According to PET-OMat-S (machine-learned potential), SnP3 (R-3m) has a mean atomic volume of 21.4 Å3/atom. Experimentally, it has a volume of 20.65 Å³/atom (diffraction).

At the PW91 level, a 2D slab of GeSc2Te4 (remark: doubtful) shows an electron work function of 5.00 eV.

At the PBEsol level, CoNiCuAl3 (Cmcm) shows a calculated VBM–CBM gap of 0.00 eV.

At the PBE level, InGa3Al2P6 (Cm) shows a crystal density of 3.590 g/cm³, an average distance from each atom to its closest neighbor of 2.392 Å, a lattice constant a of 20.50 Å, a b lattice parameter of 3.946 Å, a lattice constant c of 6.839 Å and a β (conventional cell) of 109.4 deg.

According to r2SCAN, a 2D slab of MoSSe (remark: doubtful) has a conduction band minimum below the vacuum level of 4.59 eV.

At the PBE level, MgIn (P4/mmm) (-2% biaxial strain in the (110) plane) shows an out-of-plane strain normal to (110) of 1.874 %.

At the PET-OMat-S (machine-learned potential) level, ordered Ge0.5Si0.5O2 (P321) ((0001) in-plane biaxial strain of -2%) shows a mean atomic volume of 16.6 Å3/atom.

According to HSE06@PBE, ordered Mg0.25Cd0.75O (Pm) has a calculated direct band gap of 1.617 eV.

At the PBE level, SnGe4Pb (P21) shows a density of states N(E) averaged over approximately EF ± 0.4 eV of 0.103 states/eV per atom.

At the PBEsol level, MnFe2Co2 (Imm2) (under uniaxial strain of -3% in the [100] direction) (remark: doubtful) shows a mean atomic volume of 10.0 Å3/atom.

At the MACE-MPA-0 (machine-learned potential) level, antiperovskite Fe3RhN (Pm-3m) shows a mean atomic volume of 11.5 Å3/atom.

At the PBEsol level, a sheet of Sn2WCrS8 (+4.5% biaxial strain in its plane) shows an average distance from each atom to its closest neighbor of 2.298 Å, a thickness between the outermost atoms of 8.757 Å, a shortest center-to-vertex distance in the Sn coordination polyhedron of 2.501 Å and a longest Sn–neighbour distance in the first coordination sphere of 2.518 Å.